First-principles data

| formula | space group | system | functional | remark | result | measured |
|---|---|---|---|---|---|---|
| Sn2Ce3Ca3 | Pmmm | - | revPBE | doubtful: it includes the strain energy of another functional's geometry | heat of formation -0.2 eV/atom | - |
| fcc Ir | Fm-3m | - | DFT-PBE | - | V/N 14 A^3/atom | volume 14.15 Å³/atom (diffraction) |
| PbSrSiGeO6 | Pmmm | -1.5% (001) biaxial strain | DFT-PBEsol | - | a-axis lattice constant 3.710 Å; lattice parameter b 5.210 Å; c 5.340 Å; density ρ 7.909 g/cm3; ⟨d_NN⟩ 1.982 Å; min. O–1NN distance 1.808 Å | - |
| ordered ZnS0.5Se0.5 | P3m1 | +1.5% (0001) biaxial strain | DFT (r2SCAN) | - | V/N 22 A^3/atom | - |
| MnCr2Ag6F18 | P-3m1 | - | DFT (r2SCAN) | - | largest atomic spin magnetic moment 2.860 μB | - |
| Cu2BaPAs | P4mm | - | PET-OMAD-S (machine-learned potential) | without LO-TO splitting | top zone-centre optical mode 292 cm^-1 | - |
| δ′-Ti2N | I41/amd | -1.6% biaxial strain in the (001) plane | DFT-PBE | - | electronic density of states near the Fermi level (within about 0.2 eV) 0.413 states/eV per atom; energy difference ΔE with respect to the unstrained lattice 9.749 meV atom⁻¹; average in-plane stress (tensile positive) -7.855 GPa | - |
| Ni2CoMn | F-43m | - | SevenNet-l3i5 (machine-learned potential) | without LO-TO splitting | top zone-centre optical mode 229 cm^-1 | - |
| Ti2LaKO6 | I-42m | - | DFT-PBE | - | calculated bandgap 2.0 eV | - |
| CuPbCaO3 | Imm2 | at 2.5 GPa | DFT-PBEsol | - | V/N 13 A^3/atom | - |
| Ag2Li | P6/mmm | - | DFT-PBEsol | - | a-axis lattice constant 4.644 Å; c 2.719 Å; density ρ 7.282 g/cm3; ⟨d_NN⟩ 2.694 Å | - |
| AlV6As | Pm-3 | - | SevenNet-l3i5 (machine-learned potential) | - | V/N 14 A^3/atom | - |
| ordered GaP0.25Sb0.75 | Amm2 | - | DFT (LDA) | - | calculated bandgap 0.0 eV | - |
| TaPb2FeO6 | Fm-3m | fixed ScPb2TaO6 cell | DFT (r2SCAN) | - | net magnetization 0.5 μB/atom | - |
| NiCo2RuSi8 | C2/m | under biaxial strain of +1% in the (010) plane, other dimensions fixed | DFT-PBEsol | doubtful: the average over energy may be far from the value at the Fermi level itself, and can even change the other way | electronic density of states near the Fermi level (within about 0.4 eV) 0.386 states/eV per atom | - |
| WIrO5 | Amm2 | -1.6% (001) biaxial strain | DFT (r2SCAN) | - | a-axis lattice constant 3.720 Å; lattice parameter b 3.867 Å; c 12.48 Å; density ρ 8.437 g/cm3; ⟨d_NN⟩ 1.874 Å; min. O–1NN distance 1.788 Å | - |
| RuSrO3 | Imma | +3% (001) biaxial strain | DFT-PBE | - | electronic density of states near the Fermi level (within about 0.2 eV) 0.419 states/eV per atom; spin polarisation near the Fermi level -43.51 %; largest atomic spin magnetic moment 1.253 μB | unstrained RuSrO3 (Pnma): ordered moment 1.4 μB (for Ru, neutron powder diffraction) |
| PdSe | P63/mmc | - | WC | - | V/N 18 A^3/atom | PdSe (P42/mbc): volume 19.50 Å³/atom (153 K, diffraction) |
| ZnTi3 | Pmm2 | -1.5% (001) biaxial strain | WC | - | V/N 16 A^3/atom | - |
| wurtzite ZnS | P63mc | started as wurtzite | DFT-PBEsol | - | modulus of rigidity (Hill average) 33.51 GPa; aggregate Young's modulus Y (VRH) 90.22 GPa; elastic constant C11 140.8 GPa; elastic constant C12 80.25 GPa; elastic constant C13 66.16 GPa | shear modulus 33.3 GPa (single crystal), Young's modulus 87.3 GPa (single crystal), C11 124 GPa (single crystal, ultrasonic), C12 59 GPa (single crystal, ultrasonic), C13 50.9 GPa |
| TiN | - | uniaxially strained by +2% along [001], zero transverse strain | MEAM (force field) | - | energy difference ΔE with respect to the unstrained lattice 7.336 meV atom⁻¹; stress along the uniaxial loading direction (positive for tension) 11.90 GPa | - |
| HfSi3C2Ge2 | P3m1 | at 12 GPa | DFT (r2SCAN) | - | electronic density of states near the Fermi level (within about 0.2 eV) 0.375 states/eV per atom | - |
| InGaAl2P4 | Cm | -1.5% biaxial strain in the (001) plane | DFT (LDA) | - | calculated minimum vertical band gap 1.530 eV | - |
| NbHfO4 | P-4m2 | - | MACE-MPA-0 (machine-learned potential) | - | lowest ω_opt(Γ) (< 0 if imaginary) 60.42 cm^-1 | - |